Compound	Space group	System	Theory	Remark	Result	lab value
Fe3Cu	Fm-3m	-	PBEsol+DMFT	-	largest lasting moment of a d shell in the paramagnet 2.002 μB; largest instantaneous moment of a d shell 2.439 μB	-
NaLi2Ba3SbBi2	Imm2, orthorhombic	-	vdW-DF	doubtful: it includes the strain energy of another functional's geometry	formation energy -0.92 eV per atom	-
Ta5Mn4Ir	P4/mmm, tetragonal	-	vdW-DF2	-	computed band gap 0.00 eV	-
HfZrVS6	P3m1, trigonal	[11-20]–[1-100] shear strain: +6.75%	MACE-MPA-0+D3(BJ) (machine-learned potential)	-	energy relative to the unstrained cell 13.76 meV/atom; shear stress 3.509 GPa	-
Cu2MnGeS4	I-42m	-	sX-LDA	-	largest spin moment on one atom 4.654 μB	Cu2MnGeS4 (Pmn21): ordered moment 4.3 μB (for Mn, neutron diffraction)
Fe2CoPd8	C2/m	-	EAM (force field)	-	lowest optical phonon at the zone centre (negative if imaginary) 93.92 cm⁻¹	-
Au3Cu	Pmmn, orthorhombic	-	PBEsol	-	density of states within about 0.2 eV of the Fermi level 0.307 states/eV per atom	-
Heusler TiRu2Al	Fm-3m, cubic	-	r2SCAN	-	volume 13.9 Å³ per atom	-